{"formula": "Bi2IrLiO6", "sg": "#146", "case": "-3.6% isotropic strain within the (11-20) plane", "xc": "GGA-PBEsol", "mean atomic volume [Å^3/atom]": 11.9}
{"formula": "AlRu3Ti4", "sg": "#47", "xc": "PET-OMat-S (machine-learned potential)", "mean atomic volume [Å^3/atom]": 14.9}
{"formula": "HgMgO2", "sg": "#194", "xc": "LDA", "mean atomic volume [Å^3/atom]": 12.8}
{"formula": "CuInSc", "sg": "#194", "xc": "AM05", "mean atomic volume [Å^3/atom]": 18.2}
{"formula": "Pt3Si", "sg": "#221", "xc": "vdW-DF-C09", "mean atomic volume [Å^3/atom]": 14.6}
{"formula": "WV3C4", "sg": "Amm2", "xc": "PET-OMAD-S (machine-learned potential)", "mean atomic volume [Å^3/atom]": 11.5}
{"formula": "In3Na3S5Se", "sg": "#157", "case": "0.5 GPa", "xc": "PET-OMAD-S (machine-learned potential)", "mean atomic volume [Å^3/atom]": 21.2}
{"formula": "AlIn5P6", "sg": "#146", "xc": "GGA-PBEsol", "mean atomic volume [Å^3/atom]": 24.4}
{"formula": "CaF6InV", "sg": "#149", "xc": "r²SCAN", "mean atomic volume [Å^3/atom]": 17.7}
{"formula": "MoNi8W", "sg": "#83", "xc": "PET-OMAD-S (machine-learned potential)", "mean atomic volume [Å^3/atom]": 11.3}
{"formula": "As2Cu3O8", "sg": "#2", "xc": "HSE", "remark": "not the ground state", "mean atomic volume [Å^3/atom]": 12.3, "experiment": "As2Cu3O8 (P21/c): volume 11.85 Å³/atom (diffraction)"}
{"formula": "Li3Tl", "sg": "#225", "case": "4.5 GPa", "xc": "SOGGA", "mean atomic volume [Å^3/atom]": 15.5, "experiment": "Li3Tl (Fm-3m) at ambient pressure: volume 18.55 Å³/atom (diffraction)"}